## Na5MgSiP in P-6m2
LAK results
volume: 22.6 Å³/atom

## Mn2Ni6H5 in R-3m
r²SCAN results
volume: 7.8 Å³/atom

## Ra3FeO5 in Ibam, no. 72
r²SCAN results
volume: 18.8 Å³/atom

## MgMn4GeAs2 in Aem2, no. 39
r²SCAN results
volume: 20.4 Å³/atom

## Na(HF)2F·H2O in C2221, no. 20
r2SCAN+rVV10 results
volume: 9.8 Å³/atom

## KSmF4 in Pnma
r2SCAN0 results
volume: 14.4 Å³/atom
observed: volume 15.10 Å³/atom (diffraction)

## CaIr2Ge2 in I4/mmm, no. 139
r²SCAN results
volume: 17.9 Å³/atom

## Co3O5Cl in P31m, no. 157
r2SCAN+rVV10 results
volume: 11.4 Å³/atom

## Fe8Co3Rh5 in Pm-3m, no. 221
r²SCAN results
volume: 12.8 Å³/atom

## Sr4Ir5Sn3 in Amm2, no spin
r²SCAN results
volume: 22.1 Å³/atom

## ZnFe3O6 in P1
r2SCAN+U results
volume: 10.1 Å³/atom

## LaAuOSe in Cmme
r²SCAN results
volume: 20.8 Å³/atom

## CaScO2Cl in C2/m, no. 12
HSE06 results
volume: 17.5 Å³/atom

## CaZnSiO4·H2O in Cc, no. 9
r2SCAN+rVV10 results
volume: 10.6 Å³/atom
observed: volume 10.56 Å³/atom (diffraction)

## MgZrNiCd in F-43m, no. 216
r2SCAN+rVV10 results
volume: 16.8 Å³/atom

## MgCu2Al in Fm-3m, no. 225
PBE results
volume: 14.3 Å³/atom

## hafnium pentatelluride in Cmcm, no. 63
r2SCAN+rVV10 results
volume: 33.6 Å³/atom
observed: volume 32.95 Å³/atom (diffraction)

## CoAu3Cl6 in C2/m
r2SCAN+rVV10 results
volume: 21.1 Å³/atom

## MnIrBeSi in F-43m, no. 216
r²SCAN results
volume: 12.4 Å³/atom

## Co4NiIr in P-6
r²SCAN results
volume: 11.4 Å³/atom

## Zr5TiO2 in Pmm2
PBEsol results
volume: 16.5 Å³/atom

## RbClO4 in Cmcm
PBE results
volume: 21.2 Å³/atom
observed: RbClO4 (Pnma): volume 16.82 Å³/atom (diffraction)

## Zn4Sn3ON6 in I-4m2, no. 119
r²SCAN results
volume: 13.2 Å³/atom

## RbK2TbV2O8 in P-3m1, no. 164
r2SCAN+rVV10 results
volume: 16.4 Å³/atom
observed: volume 17.04 Å³/atom (diffraction)